DFT results

r2SCAN+rVV10 gives MgCd2Te3 [No. 9] a maximum directional lattice thermal conductivity at 300 K from the Boltzmann transport equation with r2SCAN of 3.70 W m⁻¹ K⁻¹.
r2SCAN gives kesterite CZGS [No. 82] a maximum directional lattice thermal conductivity at 300 K from the Boltzmann transport equation with r2SCAN of 8.29 W m⁻¹ K⁻¹.
r2SCAN predicts that AgCuInGaTe4 [No. 82] has a maximum directional lattice thermal conductivity at 300 K from the Boltzmann transport equation with r2SCAN of 3.67 W m⁻¹ K⁻¹ and a proportion of κ_lat remaining with grain-boundary scattering in 50 nm grains at 300 K (r²SCAN meta-GGA) of 37.3 %.
r2SCAN+rVV10 predicts that AgGaTeSe [No. 24] has a maximum directional lattice thermal conductivity at 300 K from the Boltzmann transport equation with r2SCAN of 0.64 W m⁻¹ K⁻¹.
r2SCAN gives BaBS3 [P21/c] (temperature: 300) a maximum directional lattice thermal conductivity at 300 K from the Boltzmann transport equation with r2SCAN of 1.62 W m⁻¹ K⁻¹, a r2SCAN-BTE orientationally averaged lattice thermal conductivity at 300 K in the isotopically pure limit of 0.99 W m⁻¹ K⁻¹, a 4-phonon to total scattering rate ratio for heat-carrying modes (phonon BTE, r2SCAN, 300 K) of 14.8 %, a phonon mean free path at 50% cumulative lattice thermal conductivity at 300 K (BTE, r2SCAN) of 14.5 nm, a lattice contribution to the thermal conductivity along a at 300 K (Boltzmann transport, r2SCAN functional) of 1.04 W m⁻¹ K⁻¹ and a b-axis lattice thermal conductivity at 300 K from the Boltzmann transport equation with r2SCAN of 0.81 W m⁻¹ K⁻¹.
r2SCAN predicts that sphalerite zinc telluride has a maximum directional lattice thermal conductivity at 300 K from the Boltzmann transport equation with r2SCAN of 19.07 W m⁻¹ K⁻¹.
r2SCAN predicts that Dy3GaTe2 [C2/m] (temperature: 300) (remark: without scattering by electrons; metallic, and in good metals electrons carry most of the heat; the lattice part leaves out scattering by electrons, so may be too high) has a maximum directional lattice thermal conductivity at 300 K from the Boltzmann transport equation with r2SCAN of 8.74 W m⁻¹ K⁻¹, a r2SCAN-BTE orientationally averaged lattice thermal conductivity at 300 K in the isotopically pure limit of 8.06 W m⁻¹ K⁻¹, a lattice contribution to the thermal conductivity along a at 300 K (Boltzmann transport, r2SCAN functional) of 8.68 W m⁻¹ K⁻¹, a b-axis lattice thermal conductivity at 300 K from the Boltzmann transport equation with r2SCAN of 7.38 W m⁻¹ K⁻¹ and a lattice contribution to the c-axis thermal conductivity at 300 K from Boltzmann transport theory at the r2SCAN level of 8.00 W m⁻¹ K⁻¹.
r2SCAN predicts that CdAl4Sb4S [No. 82] (temperature: 300) has a maximum directional lattice thermal conductivity at 300 K from the Boltzmann transport equation with r2SCAN of 7.11 W m⁻¹ K⁻¹, a r2SCAN-BTE orientationally averaged lattice thermal conductivity at 300 K in the isotopically pure limit of 6.85 W m⁻¹ K⁻¹, a 4-phonon to total scattering rate ratio for heat-carrying modes (phonon BTE, r2SCAN, 300 K) of 10.0 %, a phonon mean free path at 50% cumulative lattice thermal conductivity at 300 K (BTE, r2SCAN) of 426.2 nm, a lattice contribution to the thermal conductivity along a at 300 K (Boltzmann transport, r2SCAN functional) of 7.11 W m⁻¹ K⁻¹ and a b-axis lattice thermal conductivity at 300 K from the Boltzmann transport equation with r2SCAN of 7.11 W m⁻¹ K⁻¹.
r2SCAN predicts that β-magnesium silicide has a maximum directional lattice thermal conductivity at 300 K from the Boltzmann transport equation with r2SCAN of 12.44 W m⁻¹ K⁻¹.
r2SCAN gives La2SnO [Cmcm] (temperature: 300) (remark: without scattering by electrons; metallic, and in good metals electrons carry most of the heat; the lattice part leaves out scattering by electrons, so may be too high) a maximum directional lattice thermal conductivity at 300 K from the Boltzmann transport equation with r2SCAN of 3.80 W m⁻¹ K⁻¹, a r2SCAN-BTE orientationally averaged lattice thermal conductivity at 300 K in the isotopically pure limit of 3.22 W m⁻¹ K⁻¹, a lattice contribution to the thermal conductivity along a at 300 K (Boltzmann transport, r2SCAN functional) of 3.80 W m⁻¹ K⁻¹, a b-axis lattice thermal conductivity at 300 K from the Boltzmann transport equation with r2SCAN of 2.65 W m⁻¹ K⁻¹ and a lattice contribution to the c-axis thermal conductivity at 300 K from Boltzmann transport theory at the r2SCAN level of 3.14 W m⁻¹ K⁻¹.
r2SCAN predicts that AuSc3O6 [No. 2] has a maximum directional lattice thermal conductivity at 300 K from the Boltzmann transport equation with r2SCAN of 9.40 W m⁻¹ K⁻¹.
r2SCAN predicts that barium metasilicate [No. 166] has a maximum directional lattice thermal conductivity at 300 K from the Boltzmann transport equation with r2SCAN of 5.87 W m⁻¹ K⁻¹.
r2SCAN+rVV10 gives K2MgSnTe4 [No. 121] a maximum directional lattice thermal conductivity at 300 K from the Boltzmann transport equation with r2SCAN of 2.00 W m⁻¹ K⁻¹.
r2SCAN+rVV10 gives chalcopyrite CuGaS2 [I-42d] (temperature: 300) a maximum directional lattice thermal conductivity at 300 K from the Boltzmann transport equation with r2SCAN of 13.45 W m⁻¹ K⁻¹, a r2SCAN-BTE orientationally averaged lattice thermal conductivity at 300 K in the isotopically pure limit of 12.61 W m⁻¹ K⁻¹, a 4-phonon to total scattering rate ratio for heat-carrying modes (phonon BTE, r2SCAN, 300 K) of 14.4 %, a phonon mean free path at 50% cumulative lattice thermal conductivity at 300 K (BTE, r2SCAN) of 227.2 nm, a lattice contribution to the thermal conductivity along a at 300 K (Boltzmann transport, r2SCAN functional) of 12.04 W m⁻¹ K⁻¹ and a b-axis lattice thermal conductivity at 300 K from the Boltzmann transport equation with r2SCAN of 12.04 W m⁻¹ K⁻¹. In experiments on it, the thermal conductivity is 9.3 W/(m K) (295 K).
r2SCAN+rVV10 predicts that Ge3Te4 [No. 12] (temperature: 300) (remark: without scattering by electrons; metallic, and in good metals electrons carry most of the heat; the lattice part leaves out scattering by electrons, so may be too high) has a maximum directional lattice thermal conductivity at 300 K from the Boltzmann transport equation with r2SCAN of 2.10 W m⁻¹ K⁻¹, a r2SCAN-BTE orientationally averaged lattice thermal conductivity at 300 K in the isotopically pure limit of 1.34 W m⁻¹ K⁻¹, a lattice contribution to the thermal conductivity along a at 300 K (Boltzmann transport, r2SCAN functional) of 0.74 W m⁻¹ K⁻¹, a b-axis lattice thermal conductivity at 300 K from the Boltzmann transport equation with r2SCAN of 2.10 W m⁻¹ K⁻¹ and a lattice contribution to the c-axis thermal conductivity at 300 K from Boltzmann transport theory at the r2SCAN level of 1.31 W m⁻¹ K⁻¹.
r2SCAN predicts that SrLa2O4 [No. 227] has a maximum directional lattice thermal conductivity at 300 K from the Boltzmann transport equation with r2SCAN of 7.95 W m⁻¹ K⁻¹.
r2SCAN predicts that ZnAlAsS [Pmm2] (temperature: 300) has a maximum directional lattice thermal conductivity at 300 K from the Boltzmann transport equation with r2SCAN of 19.76 W m⁻¹ K⁻¹, a r2SCAN-BTE orientationally averaged lattice thermal conductivity at 300 K in the isotopically pure limit of 15.74 W m⁻¹ K⁻¹, a 4-phonon to total scattering rate ratio for heat-carrying modes (phonon BTE, r2SCAN, 300 K) of 12.0 %, a phonon mean free path at 50% cumulative lattice thermal conductivity at 300 K (BTE, r2SCAN) of 136.3 nm, a lattice contribution to the thermal conductivity along a at 300 K (Boltzmann transport, r2SCAN functional) of 19.76 W m⁻¹ K⁻¹ and a b-axis lattice thermal conductivity at 300 K from the Boltzmann transport equation with r2SCAN of 14.39 W m⁻¹ K⁻¹.
r2SCAN gives BaLu2O4 [No. 63] a maximum directional lattice thermal conductivity at 300 K from the Boltzmann transport equation with r2SCAN of 10.08 W m⁻¹ K⁻¹.
r2SCAN gives olivine-type NaTmGeO4 a maximum directional lattice thermal conductivity at 300 K from the Boltzmann transport equation with r2SCAN of 6.48 W m⁻¹ K⁻¹.
r2SCAN predicts that Mg2InAsN4 [No. 31] has a maximum directional lattice thermal conductivity at 300 K from the Boltzmann transport equation with r2SCAN of 39.44 W m⁻¹ K⁻¹.
r2SCAN+rVV10 predicts that Cs2Mg3SnP4 [No. 8] has a maximum directional lattice thermal conductivity at 300 K from the Boltzmann transport equation with r2SCAN of 3.63 W m⁻¹ K⁻¹.
r2SCAN+rVV10 gives Ag2CdZn3Ga2S8 [P1] a maximum directional lattice thermal conductivity at 300 K from the Boltzmann transport equation with r2SCAN of 3.12 W m⁻¹ K⁻¹.
r2SCAN+rVV10 gives Y2GaS [No. 63] (temperature: 300, grain: 1) (remark: without scattering by electrons; metallic, and in good metals electrons carry most of the heat; the lattice part leaves out scattering by electrons, so may be too high) a maximum directional lattice thermal conductivity at 300 K from the Boltzmann transport equation with r2SCAN of 16.52 W m⁻¹ K⁻¹, a r2SCAN-BTE orientationally averaged lattice thermal conductivity at 300 K in the isotopically pure limit of 12.44 W m⁻¹ K⁻¹, a lattice contribution to the thermal conductivity along a at 300 K (Boltzmann transport, r2SCAN functional) of 13.52 W m⁻¹ K⁻¹, a b-axis lattice thermal conductivity at 300 K from the Boltzmann transport equation with r2SCAN of 6.68 W m⁻¹ K⁻¹ and a lattice contribution to the c-axis thermal conductivity at 300 K from Boltzmann transport theory at the r2SCAN level of 16.52 W m⁻¹ K⁻¹.
r2SCAN predicts that beta-pentalithium aluminate has a maximum directional lattice thermal conductivity at 300 K from the Boltzmann transport equation with r2SCAN of 10.39 W m⁻¹ K⁻¹.
r2SCAN predicts that Sc2TiO5 [No. 36] has a maximum directional lattice thermal conductivity at 300 K from the Boltzmann transport equation with r2SCAN of 9.38 W m⁻¹ K⁻¹.
r2SCAN predicts that scandium aluminate [No. 148] (temperature: 300) has a maximum directional lattice thermal conductivity at 300 K from the Boltzmann transport equation with r2SCAN of 15.26 W m⁻¹ K⁻¹, a r2SCAN-BTE orientationally averaged lattice thermal conductivity at 300 K in the isotopically pure limit of 15.06 W m⁻¹ K⁻¹, a 4-phonon to total scattering rate ratio for heat-carrying modes (phonon BTE, r2SCAN, 300 K) of 3.0 %, a phonon mean free path at 50% cumulative lattice thermal conductivity at 300 K (BTE, r2SCAN) of 45.1 nm, a lattice contribution to the thermal conductivity along a at 300 K (Boltzmann transport, r2SCAN functional) of 14.95 W m⁻¹ K⁻¹ and a b-axis lattice thermal conductivity at 300 K from the Boltzmann transport equation with r2SCAN of 14.95 W m⁻¹ K⁻¹.
r2SCAN predicts that calcite lutetium borate [No. 167] has a maximum directional lattice thermal conductivity at 300 K from the Boltzmann transport equation with r2SCAN of 9.43 W m⁻¹ K⁻¹ and an increase in κL from natural abundance to isotopically pure at 300 K in r2SCAN of 1.41 %.
r2SCAN predicts that strontium orthosilicate [No. 74] has a maximum directional lattice thermal conductivity at 300 K from the Boltzmann transport equation with r2SCAN of 2.92 W m⁻¹ K⁻¹ and an increase in κL from natural abundance to isotopically pure at 300 K in r2SCAN of 0.41 %.
r2SCAN gives zincblende gallium(III) phosphide a maximum directional lattice thermal conductivity at 300 K from the Boltzmann transport equation with r2SCAN of 102.09 W m⁻¹ K⁻¹ and an increase in κL from natural abundance to isotopically pure at 300 K in r2SCAN of 10.75 %.
r2SCAN predicts that ordered Ga0.5Al0.5P [No. 115] (temperature: 300, grain: 2) has a maximum directional lattice thermal conductivity at 300 K from the Boltzmann transport equation with r2SCAN of 57.30 W m⁻¹ K⁻¹, a r2SCAN-BTE orientationally averaged lattice thermal conductivity at 300 K in the isotopically pure limit of 54.13 W m⁻¹ K⁻¹, a 4-phonon to total scattering rate ratio for heat-carrying modes (phonon BTE, r2SCAN, 300 K) of 5.7 %, a phonon mean free path at 50% cumulative lattice thermal conductivity at 300 K (BTE, r2SCAN) of 327.2 nm, a lattice contribution to the thermal conductivity along a at 300 K (Boltzmann transport, r2SCAN functional) of 57.30 W m⁻¹ K⁻¹ and a b-axis lattice thermal conductivity at 300 K from the Boltzmann transport equation with r2SCAN of 57.30 W m⁻¹ K⁻¹.
r2SCAN+rVV10 gives ordered Mg0.75Zn0.25Te [No. 121] (temperature: 300) a maximum directional lattice thermal conductivity at 300 K from the Boltzmann transport equation with r2SCAN of 11.16 W m⁻¹ K⁻¹, a r2SCAN-BTE orientationally averaged lattice thermal conductivity at 300 K in the isotopically pure limit of 11.46 W m⁻¹ K⁻¹, a 4-phonon to total scattering rate ratio for heat-carrying modes (phonon BTE, r2SCAN, 300 K) of 18.0 %, a phonon mean free path at 50% cumulative lattice thermal conductivity at 300 K (BTE, r2SCAN) of 225.5 nm, a lattice contribution to the thermal conductivity along a at 300 K (Boltzmann transport, r2SCAN functional) of 11.16 W m⁻¹ K⁻¹ and a b-axis lattice thermal conductivity at 300 K from the Boltzmann transport equation with r2SCAN of 11.16 W m⁻¹ K⁻¹.
r2SCAN gives SrScIO6 [P312] (temperature: 300) a maximum directional lattice thermal conductivity at 300 K from the Boltzmann transport equation with r2SCAN of 6.56 W m⁻¹ K⁻¹, a r2SCAN-BTE orientationally averaged lattice thermal conductivity at 300 K in the isotopically pure limit of 5.76 W m⁻¹ K⁻¹, a 4-phonon to total scattering rate ratio for heat-carrying modes (phonon BTE, r2SCAN, 300 K) of 5.2 %, a phonon mean free path at 50% cumulative lattice thermal conductivity at 300 K (BTE, r2SCAN) of 26.4 nm, a lattice contribution to the thermal conductivity along a at 300 K (Boltzmann transport, r2SCAN functional) of 6.56 W m⁻¹ K⁻¹ and a b-axis lattice thermal conductivity at 300 K from the Boltzmann transport equation with r2SCAN of 6.56 W m⁻¹ K⁻¹.